DFT results

crystal	symmetry	system	lab value	functional	result
Zn2SeMoO7	#4	-	-	HSE06 hybrid DFT	theoretical widest gap near the Fermi level 5.370 eV; theoretical gap between filled and empty levels 5.370 eV
NbKRb2O4	#121	-	-	GGA-PBEsol	theoretical widest gap near the Fermi level 3.303 eV; theoretical gap between filled and empty levels 3.303 eV
YVO4	I41/amd	Ta substituting for V, 25% Ta	undoped YVO4 (I41/amd): band gap 3.78 eV (optical absorption)	HSE06 hybrid DFT	theoretical widest gap near the Fermi level 4.823 eV; theoretical gap between filled and empty levels 4.823 eV
Rb2AgAsS4	P-1	P substituting for S (site 3 of 4), 1 in 16	-	B3LYP	theoretical widest gap near the Fermi level 1.638 eV; theoretical gap between filled and empty levels 1.638 eV; net spin moment of the cell 1 μB; largest spin moment on one atom 0.281 μB